Calculated properties

1. orthorhombic TiSi2 (Cmcm), on the lattice of ZrSi2: PBEsol bulk resistivity at room temperature 29.0 μΩ·cm; vs experiment: unstrained TiSi2 (C49, Cmcm): resistivity 60 μΩ cm
2. kotulskite (PdTe) (P63/mmc), -1.2% biaxial strain in the (10-10) plane: r2SCAN bulk resistivity at room temperature 27.2 μΩ·cm; vs experiment: unstrained PdTe (NiAs-type hexagonal, P63/mmc): resistivity 61.7 μΩ cm (single crystal, 300 K, four-probe resistivity)
3. rhombohedral HfNbGe2 (R-3m): PBEsol bulk resistivity at room temperature 55.2 μΩ·cm
4. orthorhombic Zr2CuB2 (Cmmm), on the lattice of Ti2CuB2: r2SCAN bulk resistivity at room temperature 14.1 μΩ·cm
5. orthorhombic LaZn4In (Cmmm): r2SCAN bulk resistivity at room temperature 19.0 μΩ·cm
6. tetragonal ordered TiNiGe0.5Si0.5 (P4mm): r2SCAN (remark: doubtful) bulk resistivity at room temperature 39.1 μΩ·cm
7. tetragonal HfZn2Ge (P4/mmm): r2SCAN bulk resistivity at room temperature 12.9 μΩ·cm
8. Ba2Au (R-3m): r2SCAN bulk resistivity at room temperature 49.9 μΩ·cm
9. tetragonal MgPtPd2 (P4/mmm): PBEsol bulk resistivity at room temperature 11.8 μΩ·cm
10. tetragonal Y2AgCu (P4/mmm): r2SCAN bulk resistivity at room temperature 19.8 μΩ·cm
11. trigonal RuPt2 (P-3m1): PBEsol bulk resistivity at room temperature 10.5 μΩ·cm
12. tetragonal SrAgCuGe2 (I-4m2): r2SCAN bulk resistivity at room temperature 12.7 μΩ·cm
13. tetragonal TiCu2Al (P4/mmm): PBEsol bulk resistivity at room temperature 26.7 μΩ·cm
14. tetragonal SrNi2P2 (I4/mmm): PBEsol bulk resistivity at room temperature 38.8 μΩ·cm
15. trigonal Nb3VGa2C2 (P3m1): PBEsol bulk resistivity at room temperature 24.3 μΩ·cm
16. VW3 (Immm), on the lattice of TaW3: r2SCAN bulk resistivity at room temperature 5.9 μΩ·cm
17. tetragonal Ta5Rh (P4/mmm): PBEsol bulk resistivity at room temperature 18.6 μΩ·cm
18. In2GaTe2Se (P-3m1): PBEsol bulk resistivity at room temperature 23.8 μΩ·cm
19. AgTe2S (Cm): r2SCAN (remark: doubtful) bulk resistivity at room temperature 183.1 μΩ·cm
20. AlB2-type TaB2: PBEsol bulk resistivity at room temperature 9.5 μΩ·cm; vs experiment: resistivity 37.4 μΩ cm (hexagonal)
21. rhombohedral GaSbAs2 (R-3m), on the lattice of GaAlAs2: r2SCAN bulk resistivity at room temperature 6.1 μΩ·cm
22. tetragonal BaAu2GaGe (I-4m2): r2SCAN bulk resistivity at room temperature 27.1 μΩ·cm
23. tetragonal TiAs (P4/nmm): PBEsol bulk resistivity at room temperature 24.8 μΩ·cm; vs experiment: TiAs (P63/mmc): resistivity 430 μΩ cm (powder, 300 K, four-lead)
24. HfTiGe2 (R-3m): PBEsol bulk resistivity at room temperature 42.6 μΩ·cm
25. tetragonal Au5AgGa (P4/mmm): r2SCAN bulk resistivity at room temperature 7.6 μΩ·cm
26. La2Cu2GeGa (P-6m2): PBEsol bulk resistivity at room temperature 101.4 μΩ·cm
27. ScTiW4 (F-43m): r2SCAN bulk resistivity at room temperature 17.6 μΩ·cm
28. tetragonal Ag2CuGeS4 (I-4): r2SCAN bulk resistivity at room temperature 103.1 μΩ·cm
29. tetragonal NbMoN (P4/nmm): PBEsol bulk resistivity at room temperature 12.8 μΩ·cm
30. hexagonal Ta3TiV2N6 (P-6): PBEsol bulk resistivity at room temperature 21.8 μΩ·cm
31. orthorhombic W2IrPt (Cmmm): r2SCAN bulk resistivity at room temperature 16.2 μΩ·cm
32. orthorhombic CaAg3Al2 (Cmmm): r2SCAN bulk resistivity at room temperature 11.6 μΩ·cm